Simulation summary

Ga$_{2}$CaAsH$_{2}$ in No. 1 by r²SCAN -> formation energy -0.46 eV atom⁻¹
Nb2Sb3S4F in P-6m2 by vdW-DF-cx -> formation energy -0.95 eV atom⁻¹
HoKS$_{2}$ in No. 194 by r2SCAN+rVV10 -> formation energy -2.20 eV atom⁻¹
CuTlO in No. 119 by r²SCAN -> formation energy -0.58 eV atom⁻¹
rock-salt ZrB in Fm-3m by r²SCAN -> formation energy -0.44 eV atom⁻¹
RhCs$_{3}$ClF$_{5}$ in No. 8 by r2SCAN+rVV10 -> formation energy -2.50 eV atom⁻¹
N2BrCl in Imma by r2SCAN+D4 -> formation energy -0.05 eV atom⁻¹
SrCsI$_{3}$ in No. 62 by r2SCAN+rVV10 -> formation energy -1.91 eV atom⁻¹
InPd$_{2}$Tb$_{2}$ in No. 71 by r²SCAN -> formation energy -0.89 eV atom⁻¹
SnP in No. 51 by PBEsol -> formation energy 0.08 eV atom⁻¹
Au$_{2}$Pd$_{4}$YCa in No. 139 by PBEsol -> formation energy -0.76 eV atom⁻¹
SnSr$_{2}$Se$_{3}$ in No. 44 by r2SCAN+rVV10 -> formation energy -1.72 eV atom⁻¹
NaVO3 in Pm by r²SCAN -> formation energy -2.44 eV atom⁻¹ [observed: NaVO3 (C2/c): formation enthalpy = -1151 kJ/mol (298 K)]
RuSrP in No. 129 by r2SCAN+rVV10 -> formation energy -0.94 eV atom⁻¹
NaB2AsO6 in R-3 by r²SCAN -> formation energy -2.08 eV atom⁻¹
NiLa$_{2}$GeP in No. 194 by r²SCAN -> formation energy -1.16 eV atom⁻¹
ZrTaCN in P4/mmm by r²SCAN -> formation energy -1.11 eV atom⁻¹
CoLiO₂ in #160 by r2SCAN+U -> formation energy -1.64 eV atom⁻¹ [observed: CoLiO2 (R-3m): formation enthalpy = -679.6 kJ/mol (powder, 300 K)]
CsScI₄ in I4₁/a by r2SCAN+rVV10 -> formation energy -1.47 eV atom⁻¹
Al$_{2}$CTe in No. 122 by HSE06 -> formation energy -0.25 eV atom⁻¹
Bi$_{2}$CaBr$_{2}$ in No. 164 by r2SCAN+rVV10 -> formation energy -1.33 eV atom⁻¹
PbAg$_{4}$SI$_{4}$ in No. 156 by r²SCAN -> formation energy -0.35 eV atom⁻¹
HfGeTe$_{4}$ in No. 36 by r2SCAN+rVV10 -> formation energy -0.53 eV atom⁻¹
Ga$_{2}$NiY in No. 63 by r²SCAN -> formation energy -0.69 eV atom⁻¹